According to r2SCAN meta-GGA, substitutional Sn in hcp Mg (P6$_3$/mmc) (1-in-36 replacement) (remark: doubtful: the k-mesh, or the interpolation on it, may be too coarse) has a unit-cell edge length a of 3.179 angstrom and a c-axis lattice parameter of 5.124 angstrom.
As measured, CdP2 (Pna21) has a = 9.9, b = 5.408, c = 5.171 Å (diffraction, on the paper's own axes). According to HSE06 hybrid DFT, orthorhombic CdP$_2$ has a unit-cell edge length a of 9.939 angstrom, a cell length b of 5.439 angstrom and a c-axis lattice parameter of 5.208 angstrom.
According to r2SCAN meta-GGA, In6AlPSb6 (P1) has a unit-cell edge length a of 6.404 angstrom, a cell length b of 7.841 angstrom and a c-axis lattice parameter of 10.12 angstrom.
At the GGA-PBEsol level, rhombohedral As2 Hf1 Mg1 (R-3m) shows a unit-cell edge length a of 3.805 angstrom, a c-axis lattice parameter of 19.19 angstrom, a ρ$_{calc}$ of 7.300 g/cm3, a nearest-neighbor distance averaged over all atoms of 2.708 angstrom and a minimum distance between any two atoms of 2.698 angstrom.
At the r²SCAN+D3(BJ) level, Nb substituting for Ti in trigonal Se3 Te1 Ti1 Zr1 (P3m1) (1-in-4 replacement) shows a unit-cell edge length a of 3.709 angstrom, a c-axis lattice parameter of 12.60 angstrom, an average bond length at the dopant site (6 nearest neighbors) of 2.706 angstrom and a relative change in volume per atom of -0.304 %.
At the r2SCAN meta-GGA level, H substituting for F in matlockite-type BaFI (1-in-8 replacement) shows a unit-cell edge length a of 4.681 angstrom, a c-axis lattice parameter of 7.998 angstrom, an average bond length at the dopant site (4 nearest neighbors) of 2.714 angstrom and a relative change in volume per atom of -0.035 %.
At the r2SCAN meta-GGA level, orthorhombic Al1 Hf3 N1 (Cmcm) shows a unit-cell edge length a of 3.307 angstrom, a cell length b of 11.35 angstrom and a c-axis lattice parameter of 8.851 angstrom.
According to r2SCAN meta-GGA, S substituting for O (site 5 of 7) in monoclinic La1 O7 Ti3 (P2$_1$/m) (1-in-28 replacement) has a unit-cell edge length a of 6.469 angstrom, a cell length b of 3.933 angstrom, a c-axis lattice parameter of 10.51 angstrom, an average bond length at the dopant site (3 nearest neighbors) of 2.372 angstrom and a relative change in volume per atom of 2.008 %.
According to r2SCAN meta-GGA, Zn substituting for Si in orthorhombic Pd1 Si1 Zr1 (Pnma) (Zn doping level: 12.5%) has a unit-cell edge length a of 6.640 angstrom, a cell length b of 3.897 angstrom, a c-axis lattice parameter of 7.650 angstrom, an average bond length at the dopant site (9 nearest neighbors) of 2.709 angstrom and a relative change in volume per atom of 0.491 %.
According to GGA-PBEsol, orthorhombic Au2 Sr1 Zn2 (Cmme) has a unit-cell edge length a of 6.449 angstrom, a cell length b of 6.464 angstrom and a c-axis lattice parameter of 9.984 angstrom.
According to r2SCAN meta-GGA, TiTa2AlC2 (P63/mmc) has a unit-cell edge length a of 3.083 angstrom and a c-axis lattice parameter of 18.83 angstrom.
At the r2SCAN meta-GGA level, Nb substituting for V in VWRh6 (P-6m2) (1 in 6) shows a unit-cell edge length a of 5.435 angstrom, a c-axis lattice parameter of 4.324 angstrom, an average bond length at the dopant site (12 nearest neighbors) of 2.722 angstrom and a relative change in volume per atom of 0.597 %.
At the r2SCAN meta-GGA level, Sb substituting for Ge in GeO2 (I-4) (1 in 12) shows a unit-cell edge length a of 8.912 angstrom, a c-axis lattice parameter of 5.272 angstrom, an average bond length at the dopant site (4 nearest neighbors) of 1.968 angstrom and a relative change in volume per atom of 1.915 %.
According to r2SCAN meta-GGA, Ag substituting for Mg in tetragonal Ca2 Ge3 Mg1 Zn4 (P-4m2) (1-in-4 replacement) has a unit-cell edge length a of 4.171 angstrom, a c-axis lattice parameter of 11.04 angstrom, an average bond length at the dopant site (8 nearest neighbors) of 2.772 angstrom and a relative change in volume per atom of -0.299 %.
According to HSE06 hybrid DFT, Ag substituting for Cu in Li5CuO4 (C2/m) (1 in 7) has a unit-cell edge length a of 4.612 angstrom, a cell length b of 9.197 angstrom, a c-axis lattice parameter of 4.599 angstrom, an average bond length at the dopant site (4 nearest neighbors) of 1.973 angstrom and a relative change in volume per atom of 1.104 %.
At the HSE06 hybrid DFT level, Bi substituting for Si (site 2 of 5) in triclinic CaSi$_2$O$_5$ (1-in-8 replacement) shows a unit-cell edge length a of 7.125 angstrom, a cell length b of 7.705 angstrom, a c-axis lattice parameter of 7.623 angstrom, an average bond length at the dopant site (6 nearest neighbors) of 2.232 angstrom and a relative change in volume per atom of 17.74 %.
According to r2SCAN meta-GGA, Ta6CrAlC4 (P-6m2) has a unit-cell edge length a of 3.101 angstrom and a c-axis lattice parameter of 18.69 angstrom.
According to r²SCAN+rVV10, Sb substituting for Sn (site 3 of 3) in trigonal Sn5 Te7 (P-3m1) (Sb doping level: 5%) has a unit-cell edge length a of 4.311 angstrom, a c-axis lattice parameter of 23.72 angstrom, an average bond length at the dopant site (6 nearest neighbors) of 3.079 angstrom and a relative change in volume per atom of 0.184 %.
According to GGA-PBEsol, tetragonal Fe1 Nb1 Ni2 (I4/mmm) has a unit-cell edge length a of 3.581 angstrom, a c-axis lattice parameter of 7.490 angstrom, a ρ$_{calc}$ of 9.200 g/cm3, a nearest-neighbor distance averaged over all atoms of 2.532 angstrom and a minimum distance between any two atoms of 2.532 angstrom.
At the HSE06 hybrid DFT level, monoclinic Al3 As4 In2 P1 (Cm) shows a unit-cell edge length a of 21.32 angstrom, a cell length b of 4.097 angstrom, a c-axis lattice parameter of 5.803 angstrom, a ρ$_{calc}$ of 4.365 g/cm3, a nearest-neighbor distance averaged over all atoms of 2.465 angstrom and a β (conventional cell) of 105.7 degrees.
At the r2SCAN meta-GGA level, Hf substituting for W in ZrNbW4 (F-43m) (1 in 16) shows a unit-cell edge length a of 7.580 angstrom, an average bond length at the dopant site (6 nearest neighbors) of 2.736 angstrom and a relative change in volume per atom of 1.059 %.
According to r²SCAN+rVV10, Ti substituting for Sb (next to 6 Te) in trigonal Ge1 S1 Sb4 Te6 (P-3m1) (1-in-16 replacement) has a unit-cell edge length a of 4.206 angstrom, a c-axis lattice parameter of 23.73 angstrom, an average bond length at the dopant site (6 nearest neighbors) of 2.872 angstrom and a relative change in volume per atom of -0.488 %.
At the r2SCAN meta-GGA level, Fe substituting for Cu in La2Cu2O5 (Pbam) (1 in 8) shows a unit-cell edge length a of 5.478 angstrom, a cell length b of 10.53 angstrom, a c-axis lattice parameter of 3.909 angstrom, an average bond length at the dopant site (4 nearest neighbors) of 1.921 angstrom and a relative change in volume per atom of 1.312 %.
According to HSE06 hybrid DFT, As substituting for O (3-fold site) in cotunnite HfO2 (Pnma) (1 in 16) has a unit-cell edge length a of 5.714 angstrom, a cell length b of 3.354 angstrom, a c-axis lattice parameter of 6.596 angstrom, an average bond length at the dopant site (3 nearest neighbors) of 2.542 angstrom and a relative change in volume per atom of 6.458 %.